At the DFT-LDA level, titanium monocarbide (TiC) in #156 (remark: doubtful: it includes the strain energy of another functional's geometry) shows an enthalpy of formation of 0.25 eV per atom. Experimentally, TiC (Fm-3m) has a formation enthalpy of -183.4 kJ/mol (298 K). At the r2SCAN meta-GGA level, carrollite (copper cobalt sulfide) shows a volume per atom of 15.0 Å³ per atom. In experiments on it, the volume is 15.14 Å³/atom (diffraction). According to rSCAN, NaBiZr₂O₆ in #123 (remark: doubtful) has a hole effective mass (harmonic mean over directions) of 1.661 m₀. At the GFN1-xTB (tight binding) level, anatase TiO2 in I41/amd (-1.2% uniaxial strain along [001]) shows a volume per atom of 10.1 Å³ per atom. When unstrained TiO2 (I41/amd) is measured, the volume is 11.37 Å³/atom (298 K, diffraction). At the DFT (PBEsol) level, delafossite ScCuO₂ in #166 (+1.5% shear strain between [11-20] and [1-100]) shows an average nearest-neighbor distance ⟨dNN⟩ of 1.889 Å, a minimum first-shell coordination distance d_min of O of 1.817 Å and a longest O–X distance (X = first-shell neighbor) of 1.817 Å. At the r2SCAN meta-GGA level, L11 PtPd in R-3m (remark: doubtful) shows a density of states N(E) averaged over approximately EF ± 0.4 eV of 1.530 states/eV per atom. At the rigid-ion Morse (force field) level, γ-C2S in #62 (-1% biaxial strain in the (100) plane) shows a volume per atom of 13.7 Å³ per atom. Experiment gives unstrained Ca2SiO4 (Pnma) a volume of 13.81 Å³/atom (diffraction). According to AM05, vanadium diselenide (VSe₂) in #58 has a density of states N(E) averaged over approximately EF ± 0.2 eV of 0.512 states/eV per atom, a spin polarisation in the vicinity of the Fermi level of 56.38 % and a maximum atom-resolved spin moment of 1.065 μ_B. According to PBE+D3(BJ), As₂YB₃N₆ in #156 has a density of states N(E) averaged over approximately EF ± 0.4 eV of 0.240 states/eV per atom. At the DFT (PBEsol) level, KLaSn₂O₆ in #123 shows an enthalpy of formation of -2.22 eV per atom. At the r2SCAN meta-GGA level, TaNbCN in Pmm2 (+2.4% biaxial strain in the (010) plane) shows a volume per atom of 11.5 Å³ per atom. At the MACE-MPA-0 (machine-learned potential) level, Si2CO6 in C2 shows a modulus of rigidity (Hill average) of 68.37 GPa and a Young's modulus (Voigt–Reuss–Hill average) of 163.5 GPa. At the HSE06@PBE level, CsSbP2O8 in P-3 (+1.6% uniaxial strain along [0001], other dimensions held) shows a theoretical direct gap Eg,dir of 5.198 eV. According to DFT-LDA, Li₃VS₄ in #215 has a volume per atom of 23.7 Å³ per atom. According to PET-OMat-S (machine-learned potential), a two-dimensional (2D) nanosheet of hafnium ditelluride (HfTe₂) (+3% biaxial strain in its plane) has a lowest zone-center optical phonon frequency (negative if imaginary) of 50.43 cm-1. According to PET-OMAD-S (machine-learned potential), ordered Al₀.₅Ga₁.₅O₃ in #146 (+2% biaxial strain in the (0001) plane, other dimensions held) has an E(ε) − E(0) of 12.48 meV per atom and a mean biaxial stress (tension positive) of 10.09 GPa.